Computed values

| formula | space group | case | theory | remark | result | expt. |
|---|---|---|---|---|---|---|
| Pb5Ge3O11 | P3 | - | r2SCAN+rVV10 | - | cohesive energy E_coh 4.71 eV/atom | - |
| bismuth magnesium vanadium oxide BiMg2VO6 | Pnma, #62 | on the r2SCAN+D4 structure | r²SCAN | of the electrons alone, at long wavelengths | optical index n 1.95; birefringence magnitude 0.144 | - |
| corundum-type V2O3 | R-3c, #167 | - | r2SCAN+U | - | K0 216 GPa | bulk modulus = 171 GPa (karelianite, isothermal, pressure derivative assumed 4, high-pressure XRD) |
| potassium copper thorium sulfide K3Cu3Th2S7 | Cmcm, #63 | - | optB86b-vdW | - | ΔHf -1.41 eV/atom | - |
| almandine garnet Fe3Al2Si3O12 | - | - | revPBE+D3 | D3 may have made this false | ΔHf -2.24 eV/atom | formation enthalpy = -5261.3 kJ/mol, or -2.7265 eV/atom (almandine, 298 K) |
| Nb-Pt compound NbPt3 | P21/m, #11 | - | LAK | - | cell length a 4.956 Å; lattice parameter b 5.639 Å; lattice constant c 9.458 Å; unit cell parameter beta 100.63 ° | b = 5.537 Å (on the paper's own axes) |
| zinc sulfide ZnS2 | Pa-3, #205 | - | optB88-vdW | - | cell length a 5.995 Å | a = 5.954 Å |
| perovskite NdScO3 | - | - | revPBE+D3 | of the electrons alone, at long wavelengths | optical index n 2.21; birefringence magnitude 0.0606 | NdScO3 (Pnma): refractive index = 2.15 (film, ellipsometry at 400 nm) |
| NbN | Fm-3m | - | PBE | - | modulus of elasticity in shear (isotropic) 128 GPa; isotropic modulus of elasticity E 338 GPa; polycrystalline Poisson's ratio ν 0.318; elastic stiffness constant C11 669 GPa; elastic stiffness constant C12 130 GPa; elastic stiffness constant C13 130 GPa | shear modulus = 165 GPa (Voigt average of elastic constants measured by neutron scattering), Young's modulus = 400 GPa (sound velocity), Poisson's ratio = 0.26 (sound velocity), C11 = 608 GPa (295 K, neutron scattering), C12 = 134 GPa (295 K, neutron scattering) |
| rhombohedral KIO3 | R3m, #160 | - | B3LYP | - | static εr 8.2 | KIO3 (P1): static permittivity = 10 (293 K, at 100 kHz) |
| Ba2CuTeO6 | C2/m, #12 | - | PBEsol | the highest polar mode's | TO phonon frequency at Γ 654 cm-1 | - |
| Rb4Ge(P2S6)2 | C2/c, #15 | - | vdW-DF2 | - | atomic volume 29.5 Å3/atom | volume = 27.35 Å³/atom (293 K, diffraction) |
| B1 NaBr | - | - | PBE0 | - | atomic volume 26.9 Å3/atom | volume = 26.65 Å³/atom (305 K, diffraction) |
| Pd(IO3)2 | Pbca | on the r2SCAN+rVV10 structure | evGW0 | - | theoretical energy gap 3.17 eV | - |
| hexagonal LaBr3 | - | on the r2SCAN+rVV10 structure | HSE06 with spin-orbit coupling | - | theoretical direct gap Eg^dir 4.44 eV | band gap = 5.9 eV |
| Na2In2GeSe6 | Cc, #9 | - | vdW-DF2 | - | theoretical energy gap 0.95 eV | band gap = 2.47 eV (powder, UV-vis-NIR diffuse reflectance) |
| calcite-type VBO3 | - | - | revPBE | - | net spin moment 0.40 μ_B/atom | saturation moment per atom = 0.362 μB (single crystal, static magnetisation) |
| 3C-SiC | F-43m, #216 | - | BLYP | - | TO phonon frequency at Γ 757 cm-1 | zone-centre TO phonon = 794 cm⁻¹ (zincblende, 298 K) |
| BeSO4 | I-4, #82 | - | r²SCAN | - | cohesive energy E_coh 4.97 eV/atom | - |
| rubidium silver vanadium sulfide Rb2AgVS4 | Fddd, #70 | - | PBE | - | atomic volume 29.8 Å3/atom | volume = 28.16 Å³/atom (diffraction) |
| calcium iodide CaI2 | P-3m1, #164 | - | OFR2 | - | cell length a 4.437 Å; lattice constant c 7.015 Å | a = 4.48, c = 6.96 Å (diffraction) |
| B33 ZrNi | - | - | PBEsol | - | atomic volume 16.2 Å3/atom | volume = 16.65 Å³/atom (diffraction) |
| cubic perovskite BaTiO3 | - | - | rev-vdW-DF2 | - | cell length a 3.996 Å | a = 4.009 Å (cubic perovskite, above 125 C) |
| In | I4/mmm, #139 | - | PBE0 | - | cell length a 3.296 Å; lattice constant c 4.876 Å | a = 4.594 Å (A6, 293 K) |
| filled skutterudite CeFe4P12 | Im-3, #204 | - | rev-vdW-DF2 | - | atomic volume 13.8 Å3/atom | - |
| ZnAl2O4 spinel | Fd-3m | - | vdW-DF-cx | - | cell length a 8.111 Å | a = 8.08 Å (spinel) |
| LiH | Fm-3m | - | PBE+D3 | - | longitudinal velocity of sound 11.0 km/s; S-wave velocity VS 7.57 km/s; θD 1265 K | longitudinal speed of sound = 10.15 km/s (polycrystal, 298 K, 7Li isotope, Voigt average of single-crystal constants, ultrasound), transverse speed of sound = 6.7 km/s (polycrystal, 298 K, 7Li isotope, shock waves), Debye temperature = 1083 K (300 K, from elastic constants, from ultrasonic elastic constants) |
| spinel CdFe2O4 | - | - | HSEsol | - | ΔHf -1.58 eV/atom | formation enthalpy = -1069.8 kJ/mol |
| cadmium tin oxide Cd2SnO4 | Pbam, #55 | on the r2SCAN structure | r2SCAN's gap plus its shift to 300 K, by r2SCAN's harmonic phonons, and in part a learned potential's expansion of a structure that it relaxed and DFT didn't | - | theoretical energy gap 0.00 eV | - |
| cotunnite-type SrH2 | - | - | PBE | - | ΔHf -0.54 eV/atom | formation enthalpy = -42.3 kcal/mol (distorted PbCl2 type) |
| BaDy2CuO5 | Pnma | - | BLYP | - | electronic dielectric constant 6.25 | - |
| Zr2InC MAX phase | P63/mmc, #194 | - | r2SCAN+D3 | - | modulus of elasticity in shear (isotropic) 91.8 GPa; isotropic modulus of elasticity E 223 GPa; polycrystalline Poisson's ratio ν 0.216; elastic stiffness constant C11 271 GPa; elastic stiffness constant C12 68.0 GPa; elastic stiffness constant C13 65.5 GPa | - |